{"compound": "AlB3N4", "space_group": "Pmm2", "system": "at 3 GPa", "method": "rev-vdW-DF2", "mean atomic volume [Å³/atom]": 9}
{"compound": "Ti6FeTeS", "space_group": "#174", "system": "on the lattice of Zr6FeTeS", "method": "DFT-PBEsol", "theoretical VBM–CBM gap [eV]": 0.0}
{"compound": "MoW2S9", "space_group": "#65", "system": "at 1 GPa", "method": "MACE-MPA-0 (machine-learned potential)", "mean atomic volume [Å³/atom]": 26}
{"compound": "YLuO3", "space_group": "#156", "system": "-3% biaxial strain in the (0001) plane", "method": "DFT-r2SCAN", "remark": "doubtful", "ΔE vs. the undeformed cell [meV atom⁻¹]": 25.16}
{"compound": "Cs2AuInBr6", "space_group": "#225", "method": "rev-vdW-DF2", "mean atomic volume [Å³/atom]": 34}
{"compound": "Sb2POBr", "space_group": "#129", "method": "DFT (LDA)", "E_form [eV atom⁻¹]": -0.7}
{"compound": "MgPbO2", "space_group": "#99", "method": "rev-vdW-DF2", "Voigt–Reuss–Hill shear modulus [GPa]": 15.11, "Young's modulus E in the Hill approximation [GPa]": 39.26, "C11 [GPa]": 113.6, "C12 [GPa]": 86.68, "C13 [GPa]": 13.68}
{"compound": "Hf2ZrTi2N5", "space_group": "#160", "method": "PET-OMat-S (machine-learned potential)", "C44 [GPa]": 166.7, "Poisson's ratio (Voigt–Reuss–Hill average)": 0.259, "longitudinal wave velocity of the polycrystalline aggregate [km s⁻¹]": 6.911, "transverse sound velocity vt of the polycrystalline aggregate [km s⁻¹]": 3.941, "θD from the mean sound velocity [K]": 587.1}
{"compound": "Pb4Cd4S7Se", "space_group": "#8", "method": "PBE0@PBE", "theoretical Eg^dir [eV]": 2.972}
{"compound": "Sc2S2Se", "space_group": "I-4m2", "method": "WC", "mean atomic volume [Å³/atom]": 24}
{"compound": "RePd9", "space_group": "#187", "method": "PET-OMat-S (machine-learned potential)", "Voigt–Reuss–Hill shear modulus [GPa]": 45.94, "Young's modulus E in the Hill approximation [GPa]": 126.6, "C11 [GPa]": 251.3, "C12 [GPa]": 155.9, "C13 [GPa]": 116.7, "C33 [GPa]": 274.8}
{"compound": "InAlAsSb", "space_group": "#25", "system": "at 2 GPa", "method": "rSCAN", "average DOS within approximately ±0.2 eV of the Fermi level [states/eV per atom]": 0.359}
{"compound": "bcc Ta", "system": "-2% biaxial strain in the (001) plane", "method": "DFT-PBE", "mean atomic volume [Å³/atom]": 18, "expt.": "unstrained Ta (Im-3m): volume 18.06 Å³/atom (diffraction)"}
{"compound": "WNbS2Se2", "space_group": "#187", "method": "GFN1-xTB (tight binding)", "mean atomic volume [Å³/atom]": 17}
{"compound": "WP", "space_group": "#186", "method": "PET-OMat-S (machine-learned potential)", "E_form [eV atom⁻¹]": 0.1}
{"compound": "PtNiGeSi", "space_group": "#6", "system": "-1% biaxial strain in the (010) plane", "method": "DFT-PBE", "maximum distance from Ni to its first-shell neighbors [angstrom]": 2.904, "(010) out-of-plane strain [%]": 1.177}